{"formula": "Cd6HfO8", "sg": "Fm-3m", "xc": "LDA", "remark": "doubtful: the gap is so narrow that the bands may be crossed or inverted", "calculated direct band gap [eV]": 0.061}
{"formula": "Ga2AlN3", "sg": "C222_1", "xc": "GW (G0W0@r2SCAN)", "calculated direct band gap [eV]": 4.051, "expt.": "Ga2AlN3 (alloy, P63mc): band gap 4.09 eV (film, photoluminescence peak)"}
{"formula": "K2AcSbS4", "sg": "P2/m", "xc": "HSE06", "calculated direct band gap [eV]": 2.339}
{"formula": "SnSiGe2", "sg": "R3m", "case": "at 2 GPa", "xc": "HSE06", "calculated direct band gap [eV]": 0.377}
{"formula": "Sr2Zn2OSe2F2", "sg": "I4/mmm", "case": "in the Ba2Zn2OSe2F2 lattice", "xc": "HSE06", "calculated direct band gap [eV]": 3.264}
{"formula": "Sr2CaSnTe2Se2", "sg": "P2/m", "case": "applied [001]–[010] shear of +2.4%", "xc": "HSE12", "calculated direct band gap [eV]": 2.511}
{"formula": "SnB2O3Cl2", "sg": "P31m", "xc": "RS-DDH+SOC", "calculated direct band gap [eV]": 4.988}
{"formula": "ZnPb2Se3", "sg": "P-3m1", "xc": "HISS+SOC", "remark": "doubtful: the gap is so narrow that the bands may be crossed or inverted", "calculated direct band gap [eV]": 0.454}
{"formula": "SnHfSi2O8", "sg": "P2/m", "xc": "N12", "calculated direct band gap [eV]": 2.322}
{"formula": "Cs2RbAsF6", "sg": "Fm-3m", "xc": "DD-RSH-CAM", "calculated direct band gap [eV]": 8.533}
{"formula": "InGa4AlP6", "sg": "P3m1", "xc": "HISS", "calculated direct band gap [eV]": 2.544, "mh* (harmonic average over directions) [m_e]": 0.335, "Hill-averaged shear modulus GH [GPa]": 56.26, "isotropic Young's modulus in the Voigt–Reuss–Hill (VRH) scheme [GPa]": 140.2, "elastic constant C11 [GPa]": 174.9, "elastic constant C12 [GPa]": 53.37}
{"formula": "tetragonal PbTiO3", "sg": "P4mm", "case": "-2.4% uniaxial strain along [100]", "xc": "DSH", "calculated direct band gap [eV]": 4.115}
{"formula": "Mg5CdS6", "sg": "C2/m", "xc": "HSE06", "calculated direct band gap [eV]": 3.083}
{"formula": "SrHfO3", "sg": "Cmcm", "xc": "DD-r2SCANH", "calculated direct band gap [eV]": 6.711, "expt.": "SrHfO3 (Pnma): band gap 6.1 eV (film, spectroscopic ellipsometry)"}
{"formula": "CdSiN2", "sg": "I-42d", "case": "-0.75% biaxial strain in the (001) plane", "xc": "HSE06", "calculated direct band gap [eV]": 3.671}
{"formula": "zinc-blende InP", "sg": "F-43m", "xc": "r2SCAN0", "calculated direct band gap [eV]": 2.453, "expt.": "band gap 1.41 eV (zincblende, 0 K)"}
{"formula": "LuScAu2O6", "sg": "P2/m", "xc": "HSE06", "calculated direct band gap [eV]": 1.972}
{"formula": "SrTiF6", "sg": "R-3m", "xc": "rev-vdW-DF2", "calculated direct band gap [eV]": 4.366}
{"formula": "LuScO2S", "sg": "P4mm", "case": "in the LaScO2S lattice", "xc": "HSE06", "calculated direct band gap [eV]": 4.165}
{"formula": "Ga3In2P4Sb", "sg": "Cm", "case": "in the Ga3In2As4Sb lattice", "xc": "HSE06", "calculated direct band gap [eV]": 0.734}
{"formula": "NaMg4Sb3", "sg": "R-3m", "xc": "DD-RSH-CAM", "calculated direct band gap [eV]": 1.423}
{"formula": "In3Ga2P2Sb3", "sg": "C2", "xc": "HISS", "calculated direct band gap [eV]": 1.299, "mh* (harmonic average over directions) [m_e]": 0.147}
{"formula": "β-GaSe", "case": "external pressure of 2 GPa", "xc": "HSE06+D3(BJ)", "calculated direct band gap [eV]": 1.912, "expt.": "GaSe (P63/mmc) at ambient pressure: smallest direct gap 1.97 eV (powder, diffuse reflectance)"}
{"formula": "Cd4S2SeTe", "sg": "P3m1", "xc": "r²SCAN", "calculated direct band gap [eV]": 0.370}